Simulation summary

| Formula | Symmetry | Case | observed | Method | Remark | Magnetic moment [μB/atom] |
|---|---|---|---|---|---|---|
| VZrSe4 | C2/m | - | - | rVV10 | - | 0.18 |
| Ni2Mo | Fd-3m | with the lattice vectors of NbNi2 | - | HSEsol | - | 0.82 |
| Co4Fe3Ge | P4/mmm | pressure: 2 GPa | - | rev-vdW-DF2 | - | 1.78 |
| In3Co2Ni | P4/mmm | - | - | HSE12s | - | 0.64 |
| VMgO3 | Cmcm | biaxially strained by +0.8% in the (100) plane | - | DFT-PBEsol | - | 0.20 |
| VCu2MgTe4 | I-42m | - | - | optB88-vdW | - | 0.12 |
| VZrHf2N4 | Pmmm | - | - | DFT-HSE06 | - | 0.26 |
| AlCoMn2 | F-43m | biaxially strained by +3% in the (110) plane | AlCoMn2 (F-43m): net moment 0.482 μB/atom (on a polycrystal) | N12 | doubtful | 0.50 |
| HfVF6 | Fm-3m | - | - | DFT-HSE06 | - | 0.38 |
| PrSeF | P4/nmm | with the lattice vectors of PrSF | - | DFT-PBEsol | - | 0.67 |
| SnVS2Se2 | Pm | pressure: 6 GPa | - | DFT-r2SCAN | - | 0.19 |
| Mo3Ru3N4 | P4mm | with the lattice vectors of Nb3Mo3N4 | - | DFT-PBEsol | - | 0.14 |